Simulation summary

formula & space group & case & theory & remark & theoretical E$_g$ [eV] & measured \\
\hline
SrIn$_2$SnO$_6$ & R$\bar{3}$ & +0.5% biaxial strain in the (0001) plane & HSE06 hybrid DFT & - & 3.9 & - \\
VSe (vanadium monoselenide) & P6$_3$/mmc & -1% biaxial strain in the (0001) plane & HSE06 hybrid DFT & not the ground state; doubtful & 1.3 & - \\
Hg3Cd2S5 & R3m & on the lattice of Pb3Cd2S5 & HSE06 hybrid DFT & - & 0.7 & - \\
Hf$_4$Te$_3$Se$_5$ & Pm & - & HSE06 hybrid DFT & - & 0.7 & - \\
Cd$_3$Be$_5$S$_4$Se$_4$ & P3m1 & at 12 GPa & DFT (PBEsol) & - & 0.4 & - \\
GaAl$_2$PAs$_2$ & Imm2 & -3% biaxial strain in the (100) plane & GW (G₀W₀@PBEsol) & - & 1.5 & - \\
Mn4FeRu3Ni4Al4 & P-43m & on the lattice of Mn4FeRu3Ni4Ga4 & HSE06 hybrid DFT & - & 0.0 & - \\
CsBrF$_6$ (cesium hexafluorobromate) & R$\bar{3}$m & -3% uniaxial strain along [0001] & DFT (PBEsol) & - & 3.8 & - \\
BaPt$_2$As & I$\bar{4}$2d & - & DFT-LDA & - & 0.0 & - \\
Ca2Al2O5 & Immm & on the lattice of Sr2Al2O5 & evGW0@r2SCAN & - & 4.9 & - \\
WIr$_3$ & Pm$\bar{3}$m & - & r2SCAN meta-GGA & - & 0.0 & - \\
RuO$_4$ (ruthenium tetroxide) & C2/c & +1% biaxial strain in the (001) plane & r2SCAN+D3(BJ) & - & 2.6 & - \\
2H-MoTe2 & P63/mmc & +4.5% shear strain between [11-20] and [0001] & DD-r2SCANH & - & 1.1 & unstrained MoTe2 (2H, P63/mmc): band gap = 0.88 eV (300 K, infrared measurement at ambient conditions) \\
GeP4S7 & P-3m1 & - & TASK & doubtful: the gap is so narrow that the bands may be crossed or inverted & 0.1 & - \\
InAl$_3$As$_4$ & Amm2 & - & HSE06 hybrid DFT & - & 1.9 & - \\
Mg$_2$Hg$_2$Zn$_3$S$_7$ & Cm & - & HSE06 hybrid DFT & - & 2.4 & - \\
VMoB2 & Amm2 & - & DFT-LDA & - & 0.0 & - \\
Au3Cu2 & R-3m & on the lattice of Pt3Cu2 & HSE06 hybrid DFT & - & 0.0 & - \\
ZrRuSi & Pnma & -1.2% uniaxial strain along [001] & r2SCAN meta-GGA & - & 0.0 & unstrained ZrRuSi (Fe2P type, P-62m): band gap = 0 eV (a metal, no gap) \\
Al1 O3 Ti1 & Pnma, No. 62 & - & PBEsol+DMFT & - & 1.0 & - \\
MgNbNi2 & Fm-3m & - & PBEsol+SOC & - & 0.0 & - \\
InAlAsSb & Pmc21 & - & r2SCAN meta-GGA & - & 0.7 & - \\
Ca2CrSbO6 & C2/m & - & OFR2 & - & 1.2 & - \\
Sn$_4$S$_5$Te$_3$ & P3m1 & - & HSE06+D3(BJ) & - & 0.0 & - \\
CdZn$_5$Se$_4$Te$_2$ & P31m & - & mTASK & - & 2.4 & - \\
TiNiAl$_4$ & I2$_1$2$_1$2$_1$ & - & HSE12 & - & 0.0 & - \\
Rh$_2$Cu$_7$ & Fmmm & - & HISS & - & 0.0 & - \\
C12H12N2Te2 & P-1 & +1.2% uniaxial strain along [001] & DFT-LDA & - & 1.2 & - \\
Ba$_3$InO & Pm$\bar{3}$m & - & r2SCAN meta-GGA & - & 0.0 & - \\
SrSbVO$_5$ & P$\bar{1}$ & -3% biaxial strain in the (100) plane, other dimensions held & HSE06 hybrid DFT & - & 3.2 & - \\
WMoSSe$_3$ & Pm & +1.6% uniaxial strain along [010] & GFN1-xTB (tight binding) & doubtful: it relaxed to a cell whose proportions differ from the given one's by over 8% & 1.3 & - \\
Cu2FeSnS4 & I-42m & - & DFT-LDA & not the ground state & 0.0 & band gap = 1.3 eV \\